{"formula": "CdZnNCl", "sg": "R3m", "case": "(11-20) surface, 5.2 Å film", "xc": "PBE+D3", "ionization potential (IP) [eV]": 4.60}
{"formula": "ordered Ga₀.₅Al₀.₅Sb (112̄0)", "sg": "P3m1", "case": "d_slab = 4.4 Å", "xc": "PBEsol", "ionization potential (IP) [eV]": 5.28}
{"formula": "altaite (PbTe)", "case": "(001) surface plane, d_slab = 9.8 Å", "xc": "LDA", "ionization potential (IP) [eV]": 4.99, "experiment": "PbTe (Fm-3m): ionisation energy = 5 eV (sum of gap and electron affinity)"}
{"formula": "SnSe", "case": "2D form", "xc": "PBE", "ionization potential (IP) [eV]": 4.11}
{"formula": "CdZn2S2Se", "sg": "Imm2", "case": "(100) surface, 4.0 Å film", "xc": "PBE+D4", "ionization potential (IP) [eV]": 5.83}
{"formula": "rhombohedral InSe", "case": "2D form, 2-layer-thick film", "xc": "r²SCAN", "ionization potential (IP) [eV]": 5.91}
{"formula": "MnHgSeTe (112̄0)", "sg": "P3m1", "case": "d_slab = 6.6 Å", "xc": "LDA", "remark": "not the ground state", "ionization potential (IP) [eV]": 4.94}
{"formula": "BaTlSiH (112̄0)", "sg": "P3m1", "case": "d_slab = 11.3 Å", "xc": "LDA", "ionization potential (IP) [eV]": 3.92}
{"formula": "Li₂GeO₃ (100)", "sg": "Cmc2₁", "case": "d_slab = 4.8 Å", "xc": "WC", "ionization potential (IP) [eV]": 5.90}
{"formula": "zircon-type ThGeO₄ (110)", "case": "d_slab = 12.8 Å", "xc": "PBEsol", "ionization potential (IP) [eV]": 7.09}
{"formula": "anatase-type ZrO₂ (001)", "case": "d_slab = 5.3 Å", "xc": "SCAN", "ionization potential (IP) [eV]": 6.16}
{"formula": "Ge₃Sb₆Se₂STe₉", "case": "2D form", "xc": "LDA", "remark": "doubtful", "ionization potential (IP) [eV]": 5.15}
{"formula": "ordered GeTe₀.₅Se₀.₅", "sg": "Pmc2₁", "case": "2D form, 3-layer-thick film", "xc": "rev-vdW-DF2", "remark": "doubtful", "ionization potential (IP) [eV]": 4.27}
{"formula": "zinc-blende ZnTe (110)", "case": "d_slab = 10.6 Å", "xc": "LDA", "ionization potential (IP) [eV]": 5.27, "experiment": "ionisation energy = 5.76 eV ((110) face)"}
{"formula": "Sn₃S₄Se₂", "sg": "Cm", "case": "2D form, 1L", "xc": "PBE+D3(BJ)", "remark": "doubtful", "ionization potential (IP) [eV]": 6.10}
{"formula": "zircon-type BNbO₄ (110)", "case": "d_slab = 4.4 Å", "xc": "HSE06@PBE", "ionization potential (IP) [eV]": 9.06}